Simulation summary

Task: estimate the DFT-PBEsol result for Zn substituting for B in w-BN (P63mc) (1 in 24) (remark: doubtful).
Answer: total spin moment m_s of the cell 0.333 μB and maximum local spin moment 0.053 μB

Q: What does DFT (LDA) give for an As atom occupying a N lattice site (As_N) in rock-salt titanium(III) nitride (1 in every 16 substituted) (remark: doubtful: it includes the strain energy of another functional's geometry)?
A: The ΔE_sub is 6.6 eV.

Q: What does PBE+D4 give for the trigonal MgCdTe₂(112̄0) surface (P3m1) (6.9 Å thick)?
A: The electron affinity is 3.4 eV.

Task: estimate the DFT (LDA) result for the tetragonal TiCrN₂(110) surface (P4/mmm) (8.3 Å thick).
Answer: WF 3.7 eV

When Ga2PAs (alloy, F-43m) is measured, the band gap is 2.0 eV (300 K).
Q: What does HSE06@PBE give for trigonal Ga₂PAs (P3m1)?
A: The calculated band-gap energy is 1.6 eV.

Task: estimate the SCAN result for a (100) film of HfWNi4 (about 8 Å thick ({001} on the underlying tetragonal axes)).
Answer: electronic DOS in a window of about ±0.2 eV centered on the Fermi energy 0.796 states/eV per atom

Q: What does DFT-PBEsol give for cubic Zr₃V (Fm3̄m)?
A: The electronic DOS in a window of about ±0.4 eV centered on the Fermi energy is 1.591 states/eV per atom, the spin polarization near the Fermi level is -5.39 % and the maximum local spin moment is 1.739 μB.

Task: estimate the PET-OMAD-S (machine-learned potential) result for monoclinic TiMoGe₂Si₂ (C2).
Answer: lowest q = 0 optical phonon frequency ν_opt (minus sign if imaginary) 138.0 cm⁻¹

Task: estimate the DFT-r2SCAN result for a Mg atom occupying an Al lattice site (Mg_Al) (site 1 of 4) in trigonal Al₂GaN₃ (P3m1) (1 in every 16 substituted).
Answer: ΔE_sub 3.4 eV

Task: estimate the DFT (LDA) result for a neutral Bi antisite on the S site (Bi_S) in α-NaFeO2-type potassium bismuth disulfide (28-atom supercell) (remark: doubtful: the moment doesn't fit the electron count, so bands are partly filled on this k-mesh).
Answer: total spin moment m_s of the cell 0.794 μB and maximum local spin moment 0.360 μB

Q: What does DFT (LDA) give for a Sb atom occupying a Se lattice site (Sb_Se) (next to 3 Al) in trigonal InAlSeTe (P3m1) (12.5% Sb substitution) (remark: doubtful)?
A: The total spin moment m_s of the cell is 0.001 μB and the maximum local spin moment is 0.000 μB.

Task: estimate the PBE+D3 result for the (101̄1) face of rhombohedral tetratin triphosphide (Sn₄P₃) (R3̄m) (6.9 Å thick).
Answer: WF 4.5 eV

Task: estimate the rev-vdW-DF2 result for the tetragonal GaSnTe₂(110) surface (P4/mmm) (9.1 Å thick) (remark: doubtful: it includes the strain energy of another functional's geometry).
Answer: surface energy 0.3 J m-2

Task: estimate the DFT-PBEsol result for rhombohedral RbO₃I (R3m).
Answer: average electronic part of the relative permittivity 3.921, n_∞ (orientational average) 1.980 and refractive index difference n_e − n_o -0.155

Task: estimate the DFT-r2SCAN result for Ti2SiGe (Pmma).
Answer: unit-cell edge length a 6.379 angstrom, unit-cell parameter b 3.561 angstrom and unit cell dimension c 6.168 angstrom

Q: What does PBE+D3(BJ) give for hexagonal niobium(IV) oxide (NbO₂) (P6₃/mmc)?
A: The electronic DOS in a window of about ±0.2 eV centered on the Fermi energy is 0.775 states/eV per atom.

Q: What does DFT-PBE give for the monoclinic Ni₂GeSi(010) surface (P2₁/m) (6.9 Å thick)?
A: The nearest-neighbor distance averaged over all atoms is 2.288 angstrom, the film thickness measured between the outermost atomic centers is 5.329 angstrom and the minimum nearest-neighbour distance is 2.256 angstrom.

Measurements on ScN (Fm-3m) find a volume of 10.94 Å³/atom (diffraction).
Task: estimate the DFT (LDA) result for rock-salt scandium(III) nitride.
Answer: average volume per atom 11 Å3/atom

Task: estimate the vdW-DF-cx result for Bi substituting for Mg in Mg8SiGe3 (Pm-3m) (1 in 16) (remark: doubtful: it includes the strain energy of another functional's geometry).
Answer: ΔE_sub 1.7 eV

Q: What does r2SCAN+D3(BJ) give for a neutral Y vacancy defect (Vac_Y) (site 1 of 2) in rhombohedral Y₂ScGaN₄ (R3m) (32-atom host supercell, chemical potentials taken from the elemental phases) (remark: doubtful: it includes the strain energy of another functional's geometry)?
A: The energy of formation is 9.5 eV.

Q: What does DFT-PBE give for a freestanding sheet of Sc₂Ge₂S₅?
A: The electron affinity is 5.0 eV.

Q: What does DFT-r2SCAN give for a neutral Ba vacancy defect (Vac_Ba) (4-fold site) in rhombohedral Ba₃Au₂ (R3̄) (30-atom supercell)?
A: The electronic DOS in a window of about ±0.4 eV centered on the Fermi energy is 0.802 states/eV per atom.

Task: estimate the DFT-HSE06 result for a (001) slab of Rb₂CaH₄ (thickness ~15 Å, Cl replacing the outermost H atoms).
Answer: VBM depth below vacuum 5.9 eV

Q: What does DFT (LDA) give for tetragonal La₂CuSi (P4/mmm) (remark: doubtful: it includes the strain energy of another functional's geometry)?
A: The ΔH_f is -0.3 eV atom⁻¹.